Formula, Symmetry, System, Functional, Remark, Result, lab value
(1 1 0)-oriented VCr surface, Imma, d_slab = 3.5 Å, r2SCAN, doubtful, mean distance to the nearest neighbour 2.215 Å; distance between the film's outermost nuclei 2.112 Å; shortest distance between two atoms 2.104 Å, -
Au2PdCu3, P4/mmm, -, PET-OMat-S (machine-learned potential), -, volume 14.4 Å³ per atom, -
Pt2Zn3Sn2, P6_3/mmc, "As-for-Sn substitution, substituted fraction x = 1/12", LDA, -, density of states within about 0.4 eV of the Fermi level 0.279 states/eV per atom, -
titanite-type CaAlTaO5, -, "Cd-for-Al substitution, substituted fraction x = 1/4", HSE06, -, calculated widest gap near the Fermi level 3.881 eV; calculated gap between filled and empty levels 0.652 eV; net spin moment of the cell 1 μB; largest spin moment on one atom 0.308 μB, -
Zr4NiZn3, P4/mmm, "Cd-for-Zn substitution (site 2 of 2), substituted fraction x = 1/12", HSE06, "doubtful: the cells may differ in a second way, such as a distortion that only some of them made, so their differences needn't come from the stated change", density of states within about 0.4 eV of the Fermi level 0.555 states/eV per atom, -
(0 1 0)-oriented SrZnSn2 surface, P2_1/m, d_slab = 6.8 Å, HSE06, doubtful: it includes the strain energy of another functional's geometry, surface energy 0.63 J/m², -
6H-BaRuO3, P6_3/mmc, "Au-for-Ru substitution (site 2 of 2), substituted fraction x = 1/6", HSE06, -, density of states within about 0.4 eV of the Fermi level 0.324 states/eV per atom, -
cubic perovskite SrSiO3, -, "Ca-for-Sr substitution, substituted fraction x = 1/8", HSE06, -, calculated widest gap near the Fermi level 4.974 eV; calculated gap between filled and empty levels 4.974 eV, -
(1 0 0)-oriented V5Al surface, Cmmm, d_slab = 8.6 Å, HSE12s, -, work function 5.06 eV, -
Al4PAsSb2, I-4, "neutral As vacancy, 40-atom cell", r2SCAN, -, calculated widest gap near the Fermi level 0.390 eV; calculated gap between filled and empty levels 0.041 eV, -
(1 0 0)-oriented Ba3SiCl2 surface, Immm, d_slab = 4.7 Å, PBEsol, -, calculated smallest direct gap 0.254 eV, -
Ba2Cd2Sb3, C2/m, -, r2SCAN, -, lattice constant a 18.28 Å; lattice constant b 4.874 Å; lattice constant c 13.53 Å; β of the conventional cell 126.8 °, "a = 18.072, b = 4.824, c = 13.403 Å (170 K, X-ray diffraction, on the paper's own axes)"
(0 1 0)-oriented Sc3Cu surface, Pnma, d_slab = 8.7 Å, EV93, -, work function 2.89 eV, -
Hf6PtSe2, P31m, "I-for-Se substitution, substituted fraction x = 1/12", PBEsol, -, density of states within about 0.4 eV of the Fermi level 0.591 states/eV per atom, -
InS, -, "Ge substituting for In in a sheet, 1 in 18", PBEsol, doubtful, net spin moment of the cell 0.500 μB; largest spin moment on one atom 0.070 μB, -
AlB7N4P4, Cm, -, MACE-MPA-0 (machine-learned potential), doubtful: it includes the strain energy of another functional's geometry, energy of formation -0.32 eV per atom, -
(1 0 0)-oriented Ta3Al2 surface, P4/mbm, d_slab = 10.4 Å, WC, doubtful: it includes the strain energy of another functional's geometry, surface energy 2.84 J/m², -
Ag9ZnIn2, P4/mmm, "Cd substituting for In, 1 in 4", HSE06, -, density of states within about 0.4 eV of the Fermi level 0.257 states/eV per atom, -
LuCuAs2, P4/nmm, "(100) surface, 9.5 Å film", mBEEF, -, density of states within about 0.2 eV of the Fermi level 0.316 states/eV per atom, -
Ca2CuGe2, C2/m, "Ta-for-Ca substitution (11-fold site), substituted fraction x = 1/12", rev-vdW-DF2, doubtful: it includes the strain energy of another functional's geometry, substitution energy 2.53 eV, -
Al2Se5, C2/m, "neutral vacancy on the Al sublattice, periodic cell with 42 atoms", rVV10, "doubtful: the moment doesn't fit the electron count, so bands are partly filled on this k-mesh", net spin moment of the cell 0.750 μB; largest spin moment on one atom 0.081 μB, -
Hf3TiBi4, Pmmn, -, rVV10, -, density of states within about 0.4 eV of the Fermi level 0.915 states/eV per atom, -
Mg2RhAl4Ge2, C2/m, "neutral vacancy on the Al sublattice, 36-atom cell, chemical potentials of the pure elements", PET-OMat-S (machine-learned potential), -, defect formation energy 1.28 eV, -
InGa2P2As, Imm2, -, HSE06, -, bulk modulus 76 GPa, -